At the r²SCAN+D3(BJ) level, P substituting for Se (site 7 of 8) in TiZr2HfSe8 (space group P3m1) (1 in 32) shows a cell length a of 3.719 Å, a c of 24.25 Å, an average distance from the dopant site to its 3 nearest neighbors of 2.537 Å and a ΔV_atom/V_atom of -1.398 %.

At the DFT (PBEsol) level, Ni5Fe (space group Cmmm) shows a cell length a of 3.481 Å, a lattice parameter b of 10.39 Å, a c of 3.492 Å, a calculated density of 9.188 g/cm^3, a mean nearest-neighbour (NN) spacing of 2.443 Å and a minimum distance between any two atoms of 2.440 Å.

According to DFT (PBEsol), Zn2HgMg2S5 (space group Cm) has a cell length a of 6.821 Å, a lattice parameter b of 3.939 Å and a c of 16.34 Å.

At the DFT (r2SCAN) level, AlGaInAs3 (space group P3m1) shows a cell length a of 4.114 Å and a c of 10.08 Å.

According to DFT (r2SCAN), As substituting for P (site 1 of 3) in Co12Y2P7 (space group P-6) (1 in 14) (remark: doubtful: the cells may differ in a second way, such as a distortion that only some of them made, so their differences needn't come from the stated change) has a cell length a of 8.968 Å, a c of 3.582 Å and a ΔV_atom/V_atom of 0.039 %.

At the DFT (r2SCAN) level, Li substituting for Zn in ZnCu6 (space group R-3) (1 in 4) shows a cell length a of 6.741 Å, a c of 6.225 Å, an average distance from the dopant site to its 12 nearest neighbors of 2.549 Å and a ΔV_atom/V_atom of -0.379 %.

According to DFT (r2SCAN), ZnPtIrMg (space group F-43m) has a cell length a of 6.111 Å.

According to DFT (r2SCAN), Ge substituting for P in Zn2CaP2 (space group P-3m1) (1 in 12) has a cell length a of 4.021 Å, a c of 6.845 Å, an average distance from the dopant site to its 4 nearest neighbors of 2.477 Å and a ΔV_atom/V_atom of 0.713 %.

At the DFT (r2SCAN) level, Li substituting for Pt in PtCs3H5 (space group P4/mbm) (1 in 4) shows a cell length a of 8.144 Å, a c of 6.358 Å, an average distance from the dopant site to its 4 nearest neighbors of 1.801 Å and a ΔV_atom/V_atom of 1.663 %.

At the DFT (r2SCAN) level, Al8NP7 (space group P-4m2) shows a cell length a of 7.559 Å and a c of 5.297 Å.

According to DFT (r2SCAN), YScAgZn (space group F-43m) has a cell length a of 6.989 Å.

At the DFT (r2SCAN) level, Sc4SeS3 (space group Cmmm) shows a cell length a of 7.483 Å, a lattice parameter b of 10.55 Å and a c of 3.722 Å.

According to DFT (r2SCAN), Ta substituting for V in ZrV2B2 (space group I4/mmm) (1 in 10) has a cell length a of 3.442 Å, a c of 10.02 Å, an average distance from the dopant site to its 8 nearest neighbors of 2.454 Å and a ΔV_atom/V_atom of 1.998 %.

According to DFT (r2SCAN), C substituting for N (next to 2 Mg and 2 Ta) in MgTa2N4 (space group Cmcm) (1 in 24) has a cell length a of 3.012 Å, a lattice parameter b of 9.916 Å, a c of 10.49 Å, an average distance from the dopant site to its 4 nearest neighbors of 2.151 Å and a ΔV_atom/V_atom of 0.778 %.

According to DFT (r2SCAN), alpha-tungsten diphosphide has a cell length a of 8.483 Å, a lattice parameter b of 3.190 Å, a c of 7.475 Å and a conventional unit cell angle β of 119.3 deg. Experiment gives WP2 (C2/m) a = 8.49, b = 3.162, c = 7.456 Å (alpha, monoclinic OsGe2-type, single crystal, single-crystal X-ray diffraction, on the paper's own axes).

According to DFT (PBEsol), Ru substituting for Mn in PtMn3 (space group Pm-3m) (8.33% Ru) (remark: doubtful) has a cell length a of 3.661 Å, an average distance from the dopant site to its 12 nearest neighbors of 2.591 Å and a ΔV_atom/V_atom of 5.827 %.